{"formula": "HfMo5", "sg": "Cmmm", "xc": "HISS", "mean atomic volume [A^3/atom]": 16.1}
{"formula": "cadmium tin diarsenide", "sg": "Fdd2", "xc": "SevenNet-l3i5 (machine-learned potential)", "mean atomic volume [A^3/atom]": 29.5}
{"formula": "stannous sulfide", "sg": "P21/m", "case": "biaxial ε∥ = +3%, (010) plane", "xc": "GGA-PBEsol", "mean atomic volume [A^3/atom]": 24.0, "expt.": "unstrained SnS (Pnma): volume = 24.54 Å³/atom (diffraction)"}
{"formula": "ordered Ta2In0.5Ga0.5", "sg": "C2/m", "xc": "GGA-PBEsol", "mean atomic volume [A^3/atom]": 17.7}
{"formula": "Ni2Mo2Si3Ge", "sg": "P4mm", "xc": "optPBE-vdW", "mean atomic volume [A^3/atom]": 13.5}
{"formula": "CuAlF6", "sg": "P3", "xc": "SevenNet-l3i5 (machine-learned potential)", "mean atomic volume [A^3/atom]": 11.7}
{"formula": "VCo2Sn", "sg": "Fm-3m", "xc": "HSE12s", "remark": "doubtful: the cell isn't fully relaxed", "mean atomic volume [A^3/atom]": 16.2, "expt.": "volume = 13.46 Å³/atom (diffraction)"}
{"formula": "Mn2FeGa3", "sg": "P4/mmm", "xc": "PET-OMat-S (machine-learned potential)", "mean atomic volume [A^3/atom]": 13.2}
{"formula": "beta-beryllium monoxide", "case": "biaxial ε∥ = +3%, (100) plane", "xc": "WC", "mean atomic volume [A^3/atom]": 7.5, "expt.": "unstrained BeO (P42/mnm): volume = 6.97 Å³/atom (diffraction)"}
{"formula": "PdAu", "sg": "R-3m", "case": "biaxial ε∥ = -1.5%, (11-20) plane", "xc": "r²SCAN", "mean atomic volume [A^3/atom]": 16.1}
{"formula": "strontium aluminum niobate", "sg": "P4/mmm", "case": "P4/mmm ordered phase, 33% dissimilar pairs", "xc": "r²SCAN", "mean atomic volume [A^3/atom]": 12.0}
{"formula": "Zr2CoNi3Ge3", "sg": "Amm2", "xc": "GGA-PBEsol", "mean atomic volume [A^3/atom]": 13.9}
{"formula": "Ru2CoNiSi4", "sg": "Cmmm", "xc": "r²SCAN", "mean atomic volume [A^3/atom]": 11.7}
{"formula": "NbVSe5", "sg": "P4/nmm", "xc": "GGA-PBEsol", "mean atomic volume [A^3/atom]": 26.6}
{"formula": "BeZnTe2", "sg": "P-4m2", "case": "biaxial ε∥ = -0.75%, (001) plane", "xc": "GGA-PBEsol", "mean atomic volume [A^3/atom]": 24.7}
{"formula": "Li4RhAg3", "sg": "R-3m", "xc": "PET-MAD-S 1.6 (machine-learned potential)", "mean atomic volume [A^3/atom]": 14.3}